Calculated properties

Crystal & Space group & Case & Method & Mean atomic volume [Å3/atom] & experiment \\
\hline
rhombohedral SnPbSi$_6$ & #160 & - & GGA-PBE & 24.3 & - \\
CdS & P63mc & +1.5% biaxial strain in the (10-10) plane & GGA-PBEsol & 25.1 & unstrained CdS (F-43m): volume 24.81 Å³/atom (diffraction) \\